1. La₂GaN₃ (C2/c): HSE06 hybrid DFT mean atomic volume 15.5 Å^3/atom
2. strontium hexafluorogermanate(11-20) surface (R-3m), 10.7 Å film: optB88-vdW CBM depth below vacuum 4.24 eV
3. CsRbPdSe₂(010) surface (Imm2), 19.0 Å film: r2SCAN meta-GGA CBM depth below vacuum 3.54 eV
4. Fr₂TeS₂ (Cmc2₁): DFT (PBEsol) (remark: without LO-TO splitting) maximum zone-center phonon frequency (no LO-TO splitting) 328 cm-1
5. Mg3MoN4 (C2/m), (001) surface, 12.1 Å film: r2SCAN meta-GGA surface energy 1.14 J/m²
6. anatase-type zirconia(110) surface, 4.2 Å film: DFT-LDA (remark: doubtful: it includes the strain energy of another functional's geometry) surface energy 1.97 J/m² [experiment: ZrO2 (monoclinic, P21/c): mean surface energy 1.9 J/m² (surface enthalpy, derived from experimental data)]
7. K2PtI6 (P4/mnc), Br substituting for I (5-fold site), 1 in 24: HSE06 hybrid DFT calculated largest energy gap near the Fermi level 1.511 eV, calculated HOMO-LUMO energy gap ΔEHL 1.511 eV [experiment: undoped K2PtI6 (P4/mnc): band gap 1.36 eV (powder)]
8. calcium ruthenium trioxide(11-20) surface (R-3c), 5.5 Å film: HSE12 (remark: doubtful: the run may have ended in a false, metastable or unconverged electronic or spin state) maximum local spin moment 0.051 Bohr magnetons
9. silver(II) fluoride(101) surface (I4/mcm), 6.1 Å film: r2SCAN meta-GGA work function φ 7.11 eV
10. double perovskite Y₂CoMnO₆: r2SCAN meta-GGA mean atomic volume 10.9 Å^3/atom
11. PtNi₂Cu₃(11-20) surface (P-6m2), 5.2 Å film: DFT (PBEsol) (remark: doubtful) total magnetic moment per atom 0.16 Bohr magnetons per atom
12. Hf10ZrTiSn4Ge2 (Imm2): DFT (PBEsol) calculated VBM–CBM gap 0.00 eV
13. TiCu₄Al (Cmmm): RPA@r²SCAN enthalpy of formation -0.20 eV per atom
14. Ga₄Al₄PAs₇ (R3), In substituting for Al (site 2 of 2), 1 in 8: HSE06 hybrid DFT substitutional energy 0.55 eV
15. Ca₃PClIBr (Pmmm): WC (remark: doubtful: the cell and its end members may not have kept one structure) formation energy referenced to the P4/mmm phases of Ca₃PClBr₂ and Ca₃PClI₂ 4.147 meV/atom
16. In₆GaAlN₈ (Cm), neutral In vacancy (site 6 of 6), 32-atom cell, from the pure elements: DFT-LDA (remark: doubtful: it includes the strain energy of another functional's geometry) E_form 6.93 eV